DFT results

* rhombohedral ordered ZnSn0.5Ge0.5O3 (No. 146), neutral germanium-on-zinc antisite defect (site 2 of 2), 40-atom supercell, referenced to the pure elements: PET-OMat-S+D3(BJ) (machine-learned potential) formation energy 1.9 eV
* monoclinic In2AlPAs2 (No. 8), (0 1 0) facet, 6.2 Å thin film: LDA E_vac − E_VBM 5.4 eV
* Mg3P2 (P-3m1), neutral Mg vacancy (4-fold site), 30-atom cell: PBEsol average nearest-neighbor outward relaxation at the defect site 0.092 Å, maximum host-atom displacement 0.342 Å
* orthorhombic KCNS, (0 1 0) facet, 16.4 Å thin film: PBEsol calculated minimum vertical band gap 4.136 eV
* B27 titanium monosilicide, (1 0 0) facet, 16.3 Å thin film: PBEsol work function 3.0 eV
* trigonal ordered Ta0.5Nb0.5C (No. 164), neutral nitrogen interstitial, 32-atom supercell, referenced to the pure elements: PW91 (remark: doubtful: it includes the strain energy of another functional's geometry) formation energy 2.7 eV
* tetragonal tungsten digermanide (No. 139), (1 0 0) facet, 5.0 Å thin film: PBEsol D(E) averaged from about 0.2 eV below to about 0.2 eV above E_F 0.500 states/eV per atom
* orthorhombic NbWB2 (No. 38), (0 1 0) facet, 9.6 Å thin film: LDA D(E) averaged from about 0.2 eV below to about 0.2 eV above E_F 0.576 states/eV per atom
* face-centered cubic cobalt metal, gold on a lattice site, sublattice concentration 1/27: PBE unit cell dimension a 3.547 Å, average bond length at the dopant site (12 nearest neighbors) 2.580 Å, volumetric strain based on volume per atom 2.502 %
* Heusler VCo2Sn: PBEsol (remark: doubtful) D(E) averaged from about 0.4 eV below to about 0.4 eV above E_F 0.915 states/eV per atom, spin polarization near the Fermi level 46.35 %
* t-tellurium: r²SCAN+rVV10 calculated VBM–CBM gap 0.3 eV [expt.: band gap = 0.34 eV (298 K)]
* tetragonal Pb2CdSn3Te6 (No. 123), neutral vacancy on the tellurium sublattice (next to 4 Cd and 2 Sn), 24-atom supercell, referenced to the pure elements: r2SCAN (remark: doubtful: it includes the strain energy of another functional's geometry) formation energy 2.3 eV
* Ge2SnSiO8 (P1), neutral Si-on-Ge antisite (site 1 of 2), 36-atom cell, from the pure elements: MACE-MPA-0 (machine-learned potential) formation energy -3.4 eV
* orthorhombic FePtNi (No. 44): PBE E_form -0.2 eV atom⁻¹
* K2NiF4-type Sr2VO4, (0 0 1) facet, 18.9 Å thin film: PBEsol (remark: doubtful) E_surf 0.7 J/m2
* tetragonal LaAlTe3 (No. 119), (1 0 0) facet, 8.8 Å thin film: PBE+D3(BJ) calculated VBM–CBM gap 0.4 eV
* LiCuAgTeS3I (P1): PBE crystal density 4.437 g/cm^3, avg. NN distance r_NN 2.432 Å, unit cell dimension a 5.822 Å, unit cell dimension b 5.864 Å, lattice constant c 5.888 Å, average bond length from Li to its 4 closest atoms 2.594 Å
* rhombohedral ordered Sn0.25Si0.25Ge0.5 (No. 160): PBEsol unit cell dimension a 4.118 Å, lattice constant c 40.49 Å
* tetragonal ordered GaAs0.2Sb0.8 (No. 119): PET-MAD-S 1.6 (machine-learned potential) atomic volume 28 A^3/atom
* trigonal Si2CGe (No. 156), neutral vacancy on the germanium sublattice (site 1 of 2), 32-atom supercell, referenced to the pure elements: BLYP (remark: doubtful: it includes the strain energy of another functional's geometry) formation energy -2.7 eV
* L10 AuCu (No. 123), (1 1 0) facet, 12.0 Å thin film: EAM (force field) E_surf 1.3 J/m2
* triclinic Ge3Si12P (No. 1), near pair: PBEsol (remark: doubtful) defect pairing energy (negative when pairing is favourable) 0.464 eV
* SnC (P63mc), (10-10) surface, 12.3 Å film, hydrogen-capped: vdW-DF-C09 (remark: doubtful: it includes the strain energy of another functional's geometry) surface energy referenced to the bulk and molecular H2 -0.044 J/m2
* molybdenum, (1 1 1) facet, 3.6 Å thin film: LDA (remark: doubtful: it includes the strain energy of another functional's geometry) E_surf 3.5 J/m2 [expt.: Mo (bcc, Im-3m): mean surface energy = 2.2 J/m²]
* monoclinic Ba2H6CoO6 (No. 14), neutral vacancy on the hydrogen sublattice (site 3 of 3), 30 atoms per supercell: r2SCAN calculated energy gap between occupied and unoccupied states 0.640 eV
* orthorhombic CoNiB2 (No. 31), (1 0 0) facet, 5.9 Å thin film: MACE-MPA-0 (machine-learned potential) E_surf 2.6 J/m2
* rocksalt lutetium(III) nitride: WC atomic volume 13 A^3/atom [expt.: volume = 13.53 Å³/atom (diffraction)]
* orthorhombic Li4AlTaO6 (No. 38), (0 1 0) facet, 15.5 Å thin film: PBEsol calculated VBM–CBM gap 3.2 eV
* orthorhombic ordered In0.5Ga0.5N (No. 31): LDA atomic volume 13 A^3/atom
* monoclinic GaAl2BN4 (No. 6), neutral vacancy on the boron sublattice, 32-atom supercell, referenced to the pure elements: PET-OMat-S (machine-learned potential) (remark: doubtful: it includes the strain energy of another functional's geometry) formation energy 4.2 eV
* orthorhombic Pb3ZrTi2O9 (No. 25), nitrogen-for-oxygen substitution (site 2 of 6), N doping level: 5.56%: HSE06 calculated largest energy gap near the Fermi level 2.061 eV, calculated energy gap between occupied and unoccupied states 0.000 eV, total spin moment per cell 1 μ_B, largest on-site spin moment 0.537 μ_B
* IrSi (P213), (001) surface, 4.7 Å film: r2SCAN E_vac − E_VBM 4.8 eV